Calculated properties

Within r2SCAN+rVV10, rhombohedral aluminum carbide is found to have a computed band-gap energy of 1.68 eV. Experiment gives it a band gap of 2.3 eV (single crystal, optical absorption).

MgBeTe2 [Pna21] was studied in HSE06, where its computed band-gap energy equals 3.25 eV.

Within HSE06, MgAl3TiN5 [R3m] is found to have a computed band-gap energy of 2.18 eV.

Sr2Bi3 [Pnna] was studied in PBE, where its computed band-gap energy equals 0.00 eV.

Within PBE, B2 FeBe is found to have a computed band-gap energy of 0.00 eV.

Within r2SCAN+rVV10, Na2PdS2 [Cmc2_1] is found to have a computed band-gap energy of 1.18 eV.

Ba5Ca2Th2O11 [I4/mmm] was studied in HSE06, where its computed band-gap energy equals 2.85 eV.

TaFeAs [Pnma] was studied in PBE, where its computed band-gap energy equals 0.00 eV.

potassium metaantimonate [Fd-3m] was studied in HSE06, where its computed band-gap energy equals 3.14 eV.

Within HSE06, GaAsO3 [R3m] is found to have a computed band-gap energy of 4.58 eV.

Within r2SCAN+rVV10, V8O7F2 [R-3m] is found to have a computed band-gap energy of 1.82 eV.

Na2ZnIn2S5 [C2/m] was studied in HSE06, where its computed band-gap energy equals 1.57 eV.

Within r2SCAN+rVV10, KNaPb2Se3 [Cc] is found to have a computed band-gap energy of 1.54 eV.

Within r2SCAN0, elpasolite Cs2KAlF6 [Fm-3m] is found to have a computed band-gap energy of 10.60 eV.

CoMn3O4 [I-42m] was studied in r2SCAN+U, where its computed band-gap energy equals 0.83 eV.

Within r2SCAN, Ti2MnSi2 [C2/m] is found to have a computed band-gap energy of 0.00 eV.

Ca3Ir2 [P4132] was studied in r2SCAN, where its computed band-gap energy equals 0.00 eV.

LiYTe2 [R-3m] was studied in an optimally tuned hybrid with spin-orbit coupling, where its computed band-gap energy equals 1.75 eV.

Within r2SCAN+D4, BiAuS2 [P3_121] is found to have a computed band-gap energy of 0.92 eV.

Within G0W0 with spin-orbit coupling, SrHgHf2O6 [R32] is found to have a computed band-gap energy of 3.41 eV.

Within HSE06 with spin-orbit coupling, TlCuThSe3 [Cmcm] is found to have a computed band-gap energy of 2.48 eV.

AgInP2Se6 [R3] was studied in HSE06, where its computed band-gap energy equals 1.60 eV.

Within an optimally tuned hybrid with spin-orbit coupling, BaB2O3F2 [P31m] is found to have a computed band-gap energy of 10.62 eV.

Ca2VTcO6 [P2_1/c] was studied in r2SCAN+U, where its computed band-gap energy equals 0.85 eV.

tavorite LiMg(SO4)F was studied in HSE06, where its computed band-gap energy equals 8.22 eV.

ordered Cs0.5Li1.5HgS2 [I-4m2] was studied in r2SCAN, where its computed band-gap energy equals 1.67 eV.

Within HSE06, NaCoS2 [P-3m1] is found to have a computed band-gap energy of 2.03 eV.

Within r2SCAN+U, GeSiO4 [Pc] is found to have a computed band-gap energy of 5.35 eV.

orthorhombic rubidium perchlorate was studied in DD-r2SCANH with spin-orbit coupling, where its computed band-gap energy equals 11.07 eV.

cesium calcium chloride [P6_3/mmc] was studied in HSE06, where its computed band-gap energy equals 6.43 eV.

NaBi(SeO4)2 [C2/m] was studied in HSE06, where its computed band-gap energy equals 4.64 eV.

Within r2SCAN+rVV10, TiSb2 [I4/mcm] is found to have a computed band-gap energy of 0.00 eV.